Calculated properties

CGe4Sn [#156] was studied in PBE, where its elastic constant C33 equals 146.3 GPa and its elastic constant C44 equals 35.48 GPa.
L12 PdPt3 was studied in PBE (remark: doubtful), where its density of states within about 0.4 eV of the Fermi level equals 1.561 states/eV per atom and its energy of mixing from Pt and Pd in the Fm-3m structure equals -23.25 meV/atom.
A substitutional Sn impurity at the Sb site (Sn_Sb) in gallium antimonide (1 in 16) was studied in PBE, where its lattice constant a equals 6.220 Å, its mean distance from the doped site to its 4 nearest neighbours equals 2.658 Å and its change in volume per atom equals -0.041 %.
Within SCAN, AgAuMg5Zn5 [#6] is found to have a calculated band gap of 0.00 eV.
A neutral O interstitial (O_i) in ordered Sn0.5Si0.5O2 [#65] (24-atom cell, from the pure elements) was studied in PBE, where its formation energy equals 1.89 eV.
In experiments on Ag (phase not stated), the work function is 4.26 eV (polycrystal, not well substantiated, photoelectric). The (0001) face of 2H-silver (9.7 Å film) was studied in PBE, where its work function equals 4.46 eV.
The (100) face of Co3Ni2Si10 [#12] (10.8 Å film) was studied in LDA, where its work function equals 5.15 eV.
In experiments on LuNi2B2C (I4/mmm), a = 3.462 Å (298 K). lutetium nickel borocarbide [#139] was studied in PBE, where its lattice constant a equals 3.471 Å, its lattice constant c equals 10.55 Å, its density equals 8.513 g/cm³, its mean distance to the nearest neighbour equals 1.849 Å and its shortest distance between two atoms equals 1.492 Å.
In experiments on Ag3In (Pm-3m), a = 4.144 Å (diffraction). alpha′-Ag3In [Pm-3m] was studied in PBE, where its lattice constant a equals 4.234 Å.
The (11-20) surface of PdNi [R-3m] (5.3 Å film) was studied in PBEsol, where its mean distance to the nearest neighbour equals 2.462 Å, its distance between the film's outermost nuclei equals 4.080 Å and its shortest distance between two atoms equals 2.414 Å.
A two-dimensional (2D) nanosheet of Mo2ReS3Se3 [#8] (1 layer) was studied in PET-OMAD-S (machine-learned potential) (remark: doubtful: it includes the strain energy of another functional's geometry), where its formation energy equals -0.65 eV per atom.
The (110) surface of rock-salt InSe [Fm-3m] (8.4 Å film) was studied in PW91 (remark: doubtful: it includes the strain energy of another functional's geometry), where its surface energy equals 0.21 J/m².
A substitutional Pb impurity at the Al site (Pb_Al) (next to 4 As) in ordered AlP0.25As0.75 [#25] (1 in 16) was studied in PBEsol, where its substitution energy equals 2.10 eV.
Hg2MnS3 [#119] was studied in PBE+U, where its largest spin moment on one atom equals 4.430 μB.
The (010) surface of SnSi5 [Imm2] (17.8 Å film, hydrogen-capped) was studied in r2SCAN, where its electron affinity equals 3.65 eV.
Within TPSS, a substitutional Hf impurity at the Zr site (Hf_Zr) in zirconium diphosphide [#62] (1 in 8) is found to have a density of states within about 0.4 eV of the Fermi level of 0.162 states/eV per atom.
Within GFN1-xTB (tight binding), C10Si8SnTi [#160] is found to have a shear modulus (Hill average) of 109.7 GPa, a Young's modulus (Hill average) of 277.1 GPa, an elastic constant C11 of 382.9 GPa, an elastic constant C12 of 128.5 GPa, an elastic constant C13 of 88.31 GPa and an elastic constant C33 of 382.5 GPa.
orthorhombic chromium monoboride was studied in PBEsol, where its density of states within about 0.2 eV of the Fermi level equals 0.695 states/eV per atom and its mean Fermi velocity equals 3.290 10⁵ m/s.
Ga2InMn3Ni6 [#164] was studied in PET-OMat-S (machine-learned potential), where its lowest optical phonon at the zone centre (negative if imaginary) equals 60.81 cm⁻¹.
AlBNP [P-6m2] was studied in HSE06, where its calculated band gap equals 0.48 eV.
Within PBEsol, CoOS [#156] (remark: doubtful) is found to have a density of states within about 0.4 eV of the Fermi level of 0.897 states/eV per atom.
A substitutional As impurity at the Se site (As_Se) (site 2 of 3) in MoSSe3Ta [#156] (1 in 12) was studied in optB88-vdW (remark: doubtful: it includes the strain energy of another functional's geometry), where its substitution energy equals 1.36 eV.
Within vdW-DF-cx, a two-dimensional (2D) nanosheet of yttrium tritelluride [#63] (2 layers) (remark: doubtful) is found to have a density of states within about 0.2 eV of the Fermi level of 0.249 states/eV per atom.
Experimentally, bulk CdSnO3 (ilmenite, R-3) has a band gap of 3.07 eV. Within revPBE, the (11-20) surface of ilmenite CdSnO3 [R-3] (5.5 Å film) is found to have a calculated smallest direct gap of 1.475 eV.
Cs2SiAsP [Ima2] was studied in PBEsol, where its density equals 3.960 g/cm³, its mean distance to the nearest neighbour equals 2.794 Å, its lattice constant a equals 6.283 Å, its lattice constant b equals 14.26 Å, its lattice constant c equals 7.485 Å and its mean distance from P to its 2 nearest neighbours equals 2.287 Å.
The neutral Mg vacancy (V_Mg) (site 2 of 3) in ordered Mg0.375Zn0.625O [#156] (48-atom cell, from the pure elements) was studied in PBEsol, where its formation energy equals 8.53 eV.
Within PBE, the (110) face of NNbO [#109] (7.0 Å film) is found to have an electron affinity of 4.47 eV.
Within PBE+D3(BJ), a two-dimensional (2D) nanosheet of Nb2NiS5 [#63] (1 layer) is found to have a cleavage energy of 0.47 J/m².
A substitutional Mn impurity at the Co site (Mn_Co) in CoNi3Si4 [#6] (under +2% of biaxial strain in the (100) plane (on the ordered crystal's own axes), 1 in 4) was studied in PBEsol, where its density of states within about 0.4 eV of the Fermi level equals 0.326 states/eV per atom, its spin polarisation near the Fermi level equals -3.02 %, its net spin moment of the cell equals 0.686 μB and its largest spin moment on one atom equals 0.603 μB.
BiSb3Se3Te3 [#1] was studied in HSE06@PBE (remark: doubtful: the step to a band edge, which was taken from another method's bands, may not hold here), where its calculated gap between filled and empty levels equals 0.042 eV.
Within PBE, the (010) face of ordered Hf0.5Ti0.5Si [#11] (5.5 Å film) is found to have a density of states within about 0.2 eV of the Fermi level of 0.482 states/eV per atom.
Si substituting for N (site 1 of 2) in AsPN2F4 [Cm] (1 in 6) was studied in PBE+D3(BJ), where its net spin moment of the cell equals 1.002 μB and its largest spin moment on one atom equals 0.241 μB.